Compound  Symmetry  System  measured  Method  Remark  Heat of formation [eV atom⁻¹]
rock-salt ZrC  Fm-3m  -  formation enthalpy -202.1 kJ/mol (cubic, NaCl-type)  GGA-PBE  -  -0.95
orthorhombic SiGeO₄  C222₁  -  -  r²SCAN  -  -2.37
I-aurous bromide  -  -  AuBr (phase not stated): formation enthalpy -14 kJ/mol, or -0.0726 eV/atom (298 K)  PET-MAD-S 1.6+D3(BJ) (machine-learned potential)  -  -0.23
Ta2NbC3  I4/mmm  -  -  GGA-PBEsol  doubtful: it includes the strain energy of another functional's geometry  -0.67
orthorhombic Li₂Ge₂O₅ (lithium digermanate)  Ccc2  -  -  AM05  doubtful: it includes the strain energy of another functional's geometry  -1.83
monoclinic Zn₂SnSiN₄  Pc  -  -  SCAN  doubtful: it includes the strain energy of another functional's geometry  -0.48
paraguanajuatite (dibismuth triselenide)  -  -  formation enthalpy -139.6 kJ/mol (powder, 298 K, EMF of concentration cells)  LDA  -  -0.32
dolomite CaMgC2O6  R-3  -  formation enthalpy -2325.2 kJ/mol (dolomite, 298 K, assessed for consistency with phase equilibria)  LDA  -  -2.40
Cd4Zn2SeSTe4  C2  -  -  PBE+D4  -  -0.54
GeBi2Se4  R3m  -  -  PET-OMat-S (machine-learned potential)  doubtful: it includes the strain energy of another functional's geometry  -0.30
monoclinic Cs₃La₃Si₂I₄  Cc  -  -  PET-OMat-S (machine-learned potential)  -  -0.93
hexagonal MgTiB₄  P6/mmm  -  -  LDA  -  -0.63
Pb2ZrTiO6  Amm2  -  -  LDA  doubtful: it includes the strain energy of another functional's geometry  -2.70
monoclinic Bi₃SbSe₃Te₃  Cm  isolated sheet, layer number N = 1  -  PET-OMat-S (machine-learned potential)  doubtful: it includes the strain energy of another functional's geometry  -0.27
cubic KNaGeF₆  F-43m  -  -  GGA-PBE  -  -2.70
rhombohedral InGaS₂  R3m  isolated sheet, layer number N = 1  -  PBE+D3(BJ)  -  -0.59